DFT results

tetragonal Pr$_{2}$NiO$_{4}$ (space group I4/mmm, No. 139) was studied in CHGNet 0.3.0 (machine-learned potential), where its cell volume per atom equals 14 A^3/atom. Measurements on Pr2NiO4 (Cmce) find a volume of 13.16 Å³/atom (diffraction).
MoSeTe (space group P6$_{3}$mc, No. 186) was studied in DFT (LDA), where its calculated electronic band gap equals 0.6 eV.
ordered HfS$_{1.2}$Se$_{0.8}$ (space group P-3m1, No. 164) (P-3m1 atomic arrangement with 10% mixed pairs) was studied in DFT (LDA) (remark: doubtful: it includes the strain energy of another functional's geometry), where its energy relative to the ordered P3m1 structure equals 2.164 meV/atom.
TaPtSe$_{4}$ (space group P2/m, No. 10) was studied in DFT (LDA), where its cell volume per atom equals 21 A^3/atom.
CsTlCl$_{2}$ (space group P-3m1, No. 164) was studied in PET-MAD-S 1.6 (machine-learned potential) (remark: without LO-TO splitting), where its highest optical phonon frequency at Γ equals 148 cm^-1.
Within DFT-PBEsol, CdZnGe$_{2}$O$_{6}$ (space group R3, No. 146) is found to have a cell volume per atom of 11 A^3/atom.
Within DFT-PBEsol, InAlO$_{3}$ (space group R3c, No. 161) (constrained to the GaAlO$_{3}$ lattice) is found to have an ε(0) of 11.
Within DFT-PBE, Sn$_{7}$C (space group P-43m, No. 215) is found to have a cell volume per atom of 31 A^3/atom.
Mg4ZrN4 (space group P-43m) (+0.5% biaxial strain in the (001) plane) was studied in GW (G0W0@PBEsol), where its calculated electronic band gap equals 3.3 eV.
Within DFT-PBEsol, anti-Ruddlesden–Popper Ca$_{4}$Bi$_{2}$O (uniaxial strain ε = +1.5% along [001]) is found to have a strain energy E$_{s}$ of 1.187 meV/atom and a longitudinal stress in uniaxial tension (+) or compression (−) of 1.068 GPa.
Within DFT-PBEsol, SiGe (space group P63/mmc) is found to have a cell volume per atom of 18 A^3/atom.
cubic CaF$_{2}$ (+6.75% shear, axes [001] and [110]) was studied in DFT-PBEsol, where its calculated electronic band gap equals 7.3 eV. In the lab, unstrained CaF2 (Fm-3m) shows a band gap of 12.5 eV.
TaMoS$_{3}$Se (space group P3m1, No. 156) was studied in rev-vdW-DF2, where its density of states N(E) averaged over approximately E$_{F}$ ± 0.2 eV equals 0.416 states/eV per atom.
ordered W$_{0.75}$Mo$_{0.25}$S$_{2}$ (space group Imm2, No. 44) (+2% (010) biaxial strain, out-of-plane dimension fixed) was studied in DFT-r2SCAN, where its conduction-band effective mass equals 0.53 m0.
ScInAlN3 (space group I4mm) was studied in PET-MAD-S 1.6+D3(BJ) (machine-learned potential), where its cell volume per atom equals 11 A^3/atom.
Within SevenNet-l3i5 (machine-learned potential), LiFe$_{6}$SnGe$_{3}$ (space group R3m, No. 160) (-1.6% (0001) biaxial strain) is found to have a cell volume per atom of 13 A^3/atom.
A 2D slab of InS (-0.75% in-plane uniaxial strain perpendicular to the shortest lattice vector) was studied in MACE-MPA-0 (machine-learned potential), where its strain energy E$_{s}$ equals 0.352 meV/atom and its uniaxial membrane stress (negative in compression) equals -0.443 N/m.
Cr$_{4}$TiCN$_{4}$ (space group P3m1, No. 156) was studied in SevenNet-l3i5 (machine-learned potential), where its bulk elastic modulus equals 340 GPa.
Within rev-vdW-DF2, Ge$_{2}$BiGaTe$_{5}$ (space group P3m1, No. 156) is found to have a cell volume per atom of 29 A^3/atom.
Rb4Fe2O5 (space group C2/c) was studied in PBE+U, where its lattice constant a equals 7.245 Å, its b lattice parameter equals 17.85 Å, its cell parameter along the c axis equals 7.355 Å and its lattice parameter β (conventional cell) equals 104.0 degrees. In the lab, it shows a = 7.114, b = 17.5, c = 7.253 Å (single crystal, single-crystal X-ray diffraction, on the paper's own axes).
CaAl$_{2}$ZrO$_{6}$ (space group R32, No. 155) (under 4.5 GPa pressure) was studied in GW (G0W0@PBE), where its calculated minimum vertical band gap equals 5.604 eV.
AgAu$_{6}$Mg$_{5}$ (space group P3m1, No. 156) (constrained to the AgAu$_{6}$In$_{5}$ lattice) was studied in DFT-PBEsol, where its mean NN distance equals 2.830 Å and its average distance from the Mg site to its 12 nearest neighbors equals 3.106 Å.
Au$_{2}$GePSb (space group Amm2, No. 38) was studied in DFT-PBEsol, where its ΔE$_{f}$ equals 0.2 eV/atom.
MgZnSiO$_{4}$ (space group Imma, No. 74) (uniaxial strain ε = +2.4% along [010]) was studied in DFT-PBEsol, where its calculated electronic band gap equals 2.9 eV.
La$_{2}$ScAlO$_{6}$ (space group P4/mmm, No. 123) (under 2.5 GPa pressure) was studied in DFT-r2SCAN, where its lattice constant a equals 3.932 Å, its cell parameter along the c axis equals 7.730 Å, its density equals 6.193 g/cm^3, its mean NN distance equals 2.067 Å, its min. La–1NN distance equals 2.711 Å and its longest La–X distance (X = first-shell neighbor) equals 2.804 Å.
Within DFT-PBE, FeB-type TiSi (space group Pnma, No. 62) is found to have a lattice constant a of 6.530 Å, a b lattice parameter of 3.648 Å, a cell parameter along the c axis of 5.007 Å, a density of 4.230 g/cm^3 and a mean NN distance of 2.487 Å. Experimentally, it has a = 6.55, b = 3.64, c = 4.99 Å (published cell of synthetic TiSi, on the paper's own axes) and a density of 4.32 g/cm³ (X-ray).
ferroelectric orthorhombic ZrO$_{2}$ (-1% (001) biaxial strain) was studied in DFT-PBEsol, where its direction-averaged hole mass m$_{h}$ (harmonic mean) equals 2.031 m0, its strain energy E$_{s}$ equals 3.143 meV/atom and its mean in-plane stress σ$_{∥}$ (positive = tensile) equals -4.515 GPa.
PbSn$_{4}$Te$_{5}$ (space group I4/mmm, No. 139) was studied in optB88-vdW, where its ΔE$_{f}$ equals -0.3 eV/atom.
TiNiAl$_{2}$ (space group Pmc2$_{1}$, No. 26) (+2% (100) biaxial strain) was studied in DFT-PBE, where its density of states N(E) averaged over approximately E$_{F}$ ± 0.2 eV equals 0.821 states/eV per atom, its strain energy E$_{s}$ equals 6.923 meV/atom and its mean in-plane stress σ$_{∥}$ (positive = tensile) equals 3.759 GPa.
InGaCdO$_{4}$ (space group R3m, No. 160) was studied in PBE+D3(BJ), where its conduction-band effective mass equals 0.14 m0.
PtCu$_{2}$Ga$_{2}$ (space group R3m, No. 160) was studied in DFT-PBE, where its ΔE$_{f}$ equals -0.1 eV/atom.
VOF (space group P2$_{1}$/c, No. 14) was studied in DFT-PBEsol (remark: doubtful: it includes the strain energy of another functional's geometry), where its relative energy vs. the R-3 polymorph equals -34.62 meV/atom.